DFT results

- PrRh5P2 (Immm): r2SCAN meta-GGA shear modulus 70 GPa, Young's modulus of elasticity 188 GPa
- layered perovskite Sr2RuO4 (No. 139): r2SCAN meta-GGA shear modulus 78 GPa, Young's modulus of elasticity 199 GPa; vs experimental value: shear modulus = 66.8 GPa (a Voigt average, at room temperature, from the elastic constants, on a single crystal)
- RbAlTe2 (I4/mcm): r2SCAN+rVV10 calculated lowest direct bandgap 2.34 eV
- Y2ScTe4 (No. 12): r2SCAN, for the best-conducting or the mean polarisation ħω_p of the lowest plasmon (most conductive polarisation or polarisation average) 1.11 eV
- La3CuSiSe7 (No. 173): AMSET without the carriers' screening of phonons (r2SCAN's bands fitted to HSE06's, with spin-orbit coupling) AMSET-calculated electron mobility μ_e at 900 K 5 cm²/Vs, n-type PF_max at 900 K calculated with AMSET 4.5 μW/(cm K²), n-type Seebeck coefficient S (10¹⁹ cm⁻³, 900 K, AMSET) -432 μV/K, ZT at optimal n-type doping (T = 900 K, assumed κ_L) 0.34, electron drift mobility along the second-best axis at T = 900 K from AMSET 3 cm²/Vs, Fröhlich scattering rate for electrons in the pristine material at 900 K 400.4 per ps
- Y2HfO5 (No. 63): HSE06+D3 formation energy -3.73 eV per atom
- Ti2NbO (No. 65): anisotropic Eliashberg theory in r2SCAN anisotropic Eliashberg T_c (r2SCAN) 0.0 K
- NaCu3S3 (No. 162): r2SCAN meta-GGA formation energy -0.51 eV per atom
- CsAu2Sn2 (No. 12): r2SCAN meta-GGA intermediate-to-maximum principal plasma frequency ratio 1, flat-surface solar absorptance 56 %, visible light transmission (VLT) at 10 nm film thickness 32 %, plasmonic quality factor −ε_1/ε_2 at 633 nm 0.00, spectral reflectance at 633 nm 38 %, polarization-dependent reflectance difference (633 nm) 13 points
- Cd3I2 (No. 12): r2SCAN+D4 V/N 34.0 Å3/atom
- Zr3GeO8 (No. 121): HSE06 hybrid DFT ω_max(Γ) in HSE06 without LO-TO splitting 777 cm-1, IR intensity of the strongest mode (HSE06) 4071 km/mol per formula unit, summed intensity of all IR-active modes per unit volume with the HSE06 hybrid functional 100.11 km/mol per Å³, HSE06 intensity of the strongest IR band as a share of the total IR intensity 31 %, ν (strongest IR line, HSE06) 549 cm-1
- Al12Si (No. 204): isotropic Eliashberg theory in r2SCAN T_c from the isotropic Eliashberg equations using r2SCAN with any SOC correction applied 1.9 K
- Sr2CaRh (No. 63): r2SCAN+rVV10 shear modulus 13 GPa, Young's modulus of elasticity 32 GPa
- Cr2UO6 (No. 162): r2SCAN+U V/N 11.1 Å3/atom; vs experimental value: volume = 11.07 Å³/atom (diffraction)
- AgZn2InPo4 (No. 121): Boltzmann equation in r2SCAN (remark: without scattering by electrons) κ_ph anisotropy ratio (max/min, 300 K, r2SCAN-BTE) 1.15, κ_lat along the lowest-conductivity axis (T = 300 K, BTE, r²SCAN) 1.79 W/(m·K), average lattice thermal conductivity at 300 K (r2SCAN) 1.97 W/(m·K)
- Bi2MgO4 (C2/m): HSE06, with r2SCAN's spin-orbit correction calculated photodiode E_g 3.15 eV
- ZnGaPS (No. 160): G0W0 with spin-orbit coupling calculated band gap 3.00 eV
- Sc3SeS2 (No. 186): r2SCAN meta-GGA formation energy -2.00 eV per atom
- (001)-oriented SrCaPrSbO6 surface (No. 2): r2SCAN meta-GGA surface energy σ 1.09 J/m²
- MgGa2Te4 (No. 82): Boltzmann equation in r2SCAN+rVV10 off-diagonal fraction κ_OD/κ_L at 300 K (BTE, r2SCAN) 1.08 %, ratio of the largest to the smallest principal lattice thermal conductivity at 300 K in r2SCAN with van der Waals interactions 1.37, smallest principal value of the lattice thermal conductivity tensor at 300 K from r²SCAN with van der Waals interactions 3.66 W/(m·K), mean phonon Γ/ω (r2SCAN+vdW, 300 K) 0.9 %, mean κ_lat at T = 300 K obtained by solving the phonon Boltzmann equation with r2SCAN force constants 4.11 W/(m·K)
- KNi3S3 (P63/m): r2SCAN+rVV10 bulk elastic modulus 40 GPa
- LiZr3Te6 (No. 162), spin-orbit: if heavy: the bands' velocities (r2SCAN, with PBEsol's spin-orbit correction) Drude plasma frequency from r2SCAN, SOC-corrected where applicable 2.56 eV
- LaCoTeO6 (No. 163): r2SCAN+U static k value 13.6
- MgZnS2 (No. 115): AMSET without the carriers' screening of phonons (r2SCAN's bands fitted to HSE06's, with spin-orbit coupling) Fröhlich scattering fraction for holes in the impurity-free crystal at 900 K 92 %, ratio of the maximum p-type power factor along the best axis to the worst-axis power factor at the same carrier concentration (AMSET, 900 K) 1.4, doping-optimised p-type AMSET power factor along the most favourable axis at 900 K 16.7 μW/(cm K²), AMSET electrical conductivity at 900 K for a hole concentration of 10¹⁹ cm⁻³ 4 S/cm, AMSET-calculated mobility at 900 K for a hole concentration of 10¹⁹ cm⁻³ 3 cm²/Vs